| formula | space group | case | theory | remark | result | expt. |
|---|---|---|---|---|---|---|
| InN (indium(III) nitride) | F-43m | - | PBEsol | - | transverse speed of sound in a polycrystal 2.767 km/s; elastic Debye temperature 370.9 K | InN (P63mc): Debye temperature = 660 K (298 K) |
| ZnLa4HgSe8 | I-4 | -1% biaxial strain in the (001) plane | PBE | - | volume 32 Å³/atom | - |
| Bi2Te3 (bismuth(III) telluride) | C2/c | - | WC | doubtful: the gap is so narrow that the bands may be crossed or inverted | calculated band gap 0.0 eV | Bi2Te3 (rhombohedral tetradymite, R-3m): band gap = 0.15 eV (spectroscopy) |
| RbAgIn2Br8 | P-1 | at 1 GPa | PBE | - | calculated smallest direct gap 0.868 eV | - |
| Cd3In | I4/mmm | at 8 GPa | LDA | - | density of states within about 0.2 eV of the Fermi level 0.312 states/eV per atom; mean Fermi velocity 14.53 10⁵ m/s | - |
| Ga4SeS3 | - | sheet, -0.8% uniaxial strain in its plane, at right angles to a shortest lattice vector | r²SCAN | doubtful | hole mass (harmonic mean over directions) 3.896 m_e | - |
| Nb2ZrTiO8 | P-42m | - | HSEsol | doubtful: the step to a band edge, which was taken from another method's bands, may not hold here | calculated band gap 0.0 eV | - |
| CuAu-ordered Ga0.5Al0.5As | - | +2% uniaxial strain along [001] | LDA | - | lowest optical phonon at the zone centre (negative if imaginary) 85.56 cm⁻¹ | - |
| Mo2CoAl | F-43m | - | MACE-MPA-0 (machine-learned potential) | - | shear modulus (Hill average) 62.50 GPa; Young's modulus (Hill average) 171.8 GPa; elastic constant C11 289.7 GPa; elastic constant C12 196.0 GPa; elastic constant C44 75.82 GPa; Poisson's ratio (Hill average) 0.374 | - |
| ordered Hf0.5Zr0.5O2 | P21 | +3% biaxial strain in the (010) plane | HSE06@PBE | - | calculated band gap 6.1 eV | - |
| InGaAlP3 | Imm2 | +1% biaxial strain in the (001) plane | revPBE | - | calculated band gap 1.3 eV | - |
| BaSrZr2O6 | Pmm2 | - | PBEsol | without LO-TO splitting | highest zone-center phonon frequency 750 cm-1 | - |